Simulation summary

Task: estimate the DFT (r2SCAN) result for Co2YLa in Amm2.
Answer: largest spin magnetic moment in an atom-centered sphere 1.58 μB

Task: estimate the DFT (r2SCAN) result for ZnGd3O in Pm-3m.
Answer: largest spin magnetic moment in an atom-centered sphere 7.04 μB

Q: What does r²SCAN+rVV10 give for CrInSe3 in P2_1/m?
A: The largest spin magnetic moment in an atom-centered sphere is 2.92 μB.

Q: What does r²SCAN+rVV10 give for BiCa4S2 in Cmcm?
A: The largest spin magnetic moment in an atom-centered sphere is 0.07 μB.

Task: estimate the r²SCAN+U result for LiNiInF6 in P42nm.
Answer: largest spin magnetic moment in an atom-centered sphere 1.76 μB and energy by which the best altermagnetic configuration is favored over the best non-altermagnetic one -0.7 meV per magnetic atom

Task: estimate the DFT (r2SCAN) result for PtRb2CsO4 in Immm.
Answer: largest spin magnetic moment in an atom-centered sphere 0.86 μB

Q: What does r²SCAN+U give for orthorhombic CaVO3 in Pnma?
A: The largest spin magnetic moment in an atom-centered sphere is 0.75 μB, the average spin splitting within 1 eV below the valence band maximum is 0.006 eV, the mean spin splitting ⟨ΔE_s⟩ of the empty bands (lowest 1 eV) is 0.008 eV and the energy by which the best altermagnetic configuration is favored over the best non-altermagnetic one is 9.0 meV per magnetic atom.

Task: estimate the r²SCAN+rVV10 result for MnRb2SiS4 in Fddd.
Answer: largest spin magnetic moment in an atom-centered sphere 4.14 μB

Q: What does r²SCAN+rVV10 give for CrTe3 in P-1?
A: The largest spin magnetic moment in an atom-centered sphere is 3.00 μB.

Q: What does r²SCAN+rVV10 give for C6H8MnN10O2 in Aea2?
A: The largest spin magnetic moment in an atom-centered sphere is 4.16 μB, the average spin splitting within 1 eV below the valence band maximum is 0.000 eV, the mean spin splitting ⟨ΔE_s⟩ of the empty bands (lowest 1 eV) is 0.012 eV and the energy by which the best altermagnetic configuration is favored over the best non-altermagnetic one is 0.0 meV per magnetic atom.

Task: estimate the r²SCAN+U+rVV10 result for Mn3MgBr8 in R-3m.
Answer: largest spin magnetic moment in an atom-centered sphere 4.56 μB

Q: What does DFT (r2SCAN) give for SnMnSr in P4/nmm?
A: The largest spin magnetic moment in an atom-centered sphere is 4.23 μB.

Q: What does DFT (r2SCAN) give for MgCoRhSn in F-43m?
A: The largest spin magnetic moment in an atom-centered sphere is 1.42 μB.

Task: estimate the DFT (r2SCAN) result for Mn4WNb in F-43m.
Answer: largest spin magnetic moment in an atom-centered sphere 2.89 μB and energy by which the best altermagnetic configuration is favored over the best non-altermagnetic one -2.5 meV per magnetic atom

Q: What does DFT (r2SCAN) give for PtRhMn2 in I4/mmm?
A: The largest spin magnetic moment in an atom-centered sphere is 3.91 μB.

Experimentally, CrB2 (hexagonal C32 (AlB2-type), P6/mmm) has an ordered moment of 0.5 μB (single crystal, for Cr, neutron scattering).
Task: estimate the DFT (r2SCAN) result for chromium diboride (CrB2) in P6_3/mmc.
Answer: largest spin magnetic moment in an atom-centered sphere 0.31 μB

Task: estimate the r²SCAN+U result for CuCo2O4 in I41/amd.
Answer: largest spin magnetic moment in an atom-centered sphere 0.67 μB

Task: estimate the DFT (r2SCAN) result for Pt6Pd2Co in P-6m2.
Answer: largest spin magnetic moment in an atom-centered sphere 2.30 μB

Measurements on NaNiF3 (Pnma) find an ordered moment of 2.2 μB (perovskite, for Ni, neutron diffraction).
Q: What does r²SCAN+U give for NaNiF3 in Pnma?
A: The largest spin magnetic moment in an atom-centered sphere is 1.74 μB, the average spin splitting within 1 eV below the valence band maximum is 0.008 eV, the mean spin splitting ⟨ΔE_s⟩ of the empty bands (lowest 1 eV) is 0.003 eV and the energy by which the best altermagnetic configuration is favored over the best non-altermagnetic one is 6.3 meV per magnetic atom.

Q: What does r²SCAN+U give for Mo2YCaO6 in Pm?
A: The largest spin magnetic moment in an atom-centered sphere is 1.65 μB.

Task: estimate the DFT (r2SCAN) result for Al2FeLa6 in P-62m.
Answer: largest spin magnetic moment in an atom-centered sphere 2.67 μB

Task: estimate the DFT (r2SCAN) result for Cr3W3B4 in Amm2.
Answer: largest spin magnetic moment in an atom-centered sphere 1.76 μB

Q: What does DFT (r2SCAN) give for Co6MgAs2P2 in Amm2?
A: The largest spin magnetic moment in an atom-centered sphere is 0.71 μB and the energy by which the best altermagnetic configuration is favored over the best non-altermagnetic one is -9.1 meV per magnetic atom.

Q: What does DFT (r2SCAN) give for MnHfB4 in P6/mmm?
A: The largest spin magnetic moment in an atom-centered sphere is 2.88 μB.